DFT results

Crystal & Space group & Case & Theory & Remark & ΔE_f [eV per atom] & experimental value \\
\hline
TaHfSe4 & #10 & 2D sheet, 1 layer thick & PET-OMat-S (machine-learned potential) & doubtful: it includes the strain energy of another functional's geometry & -1.05 & - \\
TiNbSi4 & #38 & - & DFT-PBEsol & - & -0.59 & - \\
PdNiTe4 & C2/m & - & vdW-DF-cx & doubtful: it includes the strain energy of another functional's geometry & -0.19 & - \\
orthorhombic PdS2 & #61 & - & PET-OMat-S (machine-learned potential) & doubtful: it includes the strain energy of another functional's geometry & -0.27 & formation enthalpy = -81 kJ/mol, or -0.28 eV/atom (298 K, thermochemical tables) \\
Pd2GeSi & #26 & - & DFT-r2SCAN & doubtful: it includes the strain energy of another functional's geometry & -0.45 & - \\
ilmenite TiFeO3 & #148 & - & DFT-PBEsol & doubtful: it includes the strain energy of another functional's geometry & -2.25 & formation enthalpy = -295.55 kcal/mol (298 K) \\
Y2Sc2AlInN6 & P2/m & - & DFT-PBEsol & - & -1.37 & - \\
Nb3B2 & #127 & - & MACE-MPA-0 (machine-learned potential) & - & -0.65 & - \\
BiSbSeTe2 & #160 & - & DFT (LDA) & doubtful: it includes the strain energy of another functional's geometry & -0.22 & - \\
B2NP & R3m & - & DFT-PBE & - & -0.26 & - \\
CO2 & #180 & - & DFT-r2SCAN & doubtful: it includes the strain energy of another functional's geometry & -0.67 & - \\
Ta8CoNi3 & P422 & - & DFT-PBEsol & doubtful: it includes the strain energy of another functional's geometry & -0.27 & - \\
Pd4Ni2Sn3 & #38 & - & DFT-r2SCAN & - & -0.34 & - \\
WMo3N2 & #44 & - & RPBE & doubtful: it includes the strain energy of another functional's geometry & -0.21 & - \\
TiMoS4 & Pm & sheet, 1 layer & PET-OMat-S (machine-learned potential) & doubtful: it includes the strain energy of another functional's geometry & -0.96 & - \\
YPt2Si2 & #129 & - & DFT-PBE & - & -1.07 & - \\
RuCoPdNiSi8 & Cm & - & MACE-MPA-0 (machine-learned potential) & - & -0.34 & - \\
WGeSi & #12 & - & DFT-PBE & doubtful: it includes the strain energy of another functional's geometry & -0.06 & - \\
Cd3Mn2ZnO6 & #8 & - & DFT-PBE & - & -1.18 & - \\
Ti2CN & #166 & - & DFT (LDA) & doubtful: it includes the strain energy of another functional's geometry & -1.63 & - \\
MgGePAs & R3m & - & AM05 & doubtful: it includes the strain energy of another functional's geometry & -0.06 & - \\
GaAlB2N4 & #156 & - & DFT (LDA) & - & -1.07 & - \\
θ-Al2O3 & C2/m & - & PBE+rVV10L & doubtful: it includes the strain energy of another functional's geometry & -3.07 & Al2O3 (α (corundum), R-3c): formation enthalpy = -3.4612 eV/atom (298 K) \\
Bi2O2S & #139 & - & DFT-PBEsol & - & -1.03 & - \\